Measurements on CuCrO2 (R-3m) find a C33 of 470 GPa (experimental value quoted from Aktas et al.). We ran RPBE on 3R-CuCrO2 and found that its elastic constant C33 is 399 GPa, its elastic constant C44 is 31.6 GPa and its elastic constant C66 is 62.8 GPa.

We ran LDA on K2Zn(CN)4 in Fd-3m and found that its elastic constant C33 is 31.7 GPa, its elastic constant C44 is 3.1 GPa and its elastic constant C66 is 3.1 GPa.

In experiments on NaBrO3 (P213), the C44 is 15.08 GPa (single crystal). We ran B3LYP on cubic NaBrO3 in P2_13 and found that its elastic constant C33 is 49.3 GPa, its elastic constant C44 is 16.2 GPa and its elastic constant C66 is 16.2 GPa.

When AgGaS2 (I-42d) is measured, the C33 is 75.8 GPa (chalcopyrite, Brillouin scattering), the C44 is 24.1 GPa (chalcopyrite, Brillouin scattering) and the C66 is 30.8 GPa (chalcopyrite, Brillouin scattering). We ran r²SCAN on chalcopyrite AgGaS2 in I-42d and found that its elastic constant C33 is 79.2 GPa, its elastic constant C44 is 24.0 GPa and its elastic constant C66 is 33.0 GPa.